Simulation summary

Compound; Space group; measured; Method; Remark; Volume per atom [Å3/atom]
GeO8Si2Sn; C2; -; DFT (PBE); -; 16.5
zinc-blende FeN; F-43m; volume 9.99 Å³/atom (diffraction); DFT (PBE); -; 9.5
Mo3Se8W; Pmm2; -; GFN1-xTB (tight binding); doubtful: it relaxed to a cell whose proportions differ from the given one's by over 8%; 19.7
CaAg; R-3m; CaAg (Cmcm): volume 27.05 Å³/atom (diffraction); r2SCAN meta-GGA; -; 25.0